Computed values

In2C3N6 (#167) / DFT-HSE06 / atomic volume 14.2 A^3/atom
Sr2ZnO2Br2 (#12) / DFT-r2SCAN / atomic volume 22.0 A^3/atom
fluorite-type CoSi2 (Fm-3m) / HSE03 / atomic volume 12.4 A^3/atom; vs experimental value: volume = 12.87 Å³/atom (diffraction)
VCr3B2 (#42), +1.6% uniaxial deformation along [001] / PET-OMat-S (machine-learned potential) / atomic volume 9.8 A^3/atom
LaGaSe2 (#4), under biaxial strain of +2% in the (001) plane / DFT-HSE06 / atomic volume 25.8 A^3/atom
Cu2ZrSe3 (C2/m) / DFT-r2SCAN / atomic volume 21.2 A^3/atom
MoAu (#59) / rMS-RPBEl / atomic volume 16.3 A^3/atom
ordered In0.2Al0.8P (#160), under biaxial strain of +1% in the (0001) plane / GFN1-xTB (tight binding) / atomic volume 22.8 A^3/atom
TlCdInBr6 (#149) / MACE-MPA-0 (machine-learned potential) / atomic volume 37.2 A^3/atom
Hg3STe2 (#44) / DFT (LDA) / atomic volume 30.4 A^3/atom
ordered PbS0.4Se0.4Te0.2 (#160), +2% uniaxial deformation along [0001] / HISS / atomic volume 29.2 A^3/atom
Ga2AlBP4 (#160), under biaxial strain of -0.75% in the (11-20) plane / DFT-PBEsol / atomic volume 17.8 A^3/atom
Cu2NbAs2 (P-3m1) / DFT-PBEsol / atomic volume 15.9 A^3/atom
In3Al2NAs4 (Imm2) / SevenNet-l3i5 (machine-learned potential) / atomic volume 23.9 A^3/atom
SrOBr (C2/m) / DFT (LDA) / atomic volume 22.9 A^3/atom
Sn3CuO4 (#38) / r2SCAN+rVV10 / atomic volume 16.9 A^3/atom
NaCu2AsTe4 (#121) / DFT-PBEsol / atomic volume 28.9 A^3/atom
Ba2AgO2F (#166) / DFT-HSE06 / atomic volume 22.8 A^3/atom
CoNi3Cu2 (#156) / MACE-MPA-0 (machine-learned potential) / atomic volume 11.3 A^3/atom
Ag3Pd5Ni2 (Pm) / SevenNet-0 (machine-learned potential) / atomic volume 15.3 A^3/atom
ordered In0.25Ga0.25Al0.5Sb0.5As0.5 (#8) / mBEEF / atomic volume 27.4 A^3/atom
TiAl5 (#8) / r2SCAN+D3(BJ)+SOC / atomic volume 15.7 A^3/atom
NaLiZnSiSe4 (#7) / PBEsol+D3(BJ) / atomic volume 23.5 A^3/atom
AcHgO6I (#149) / PET-MAD-S 1.6+D3(BJ) (machine-learned potential) / atomic volume 15.3 A^3/atom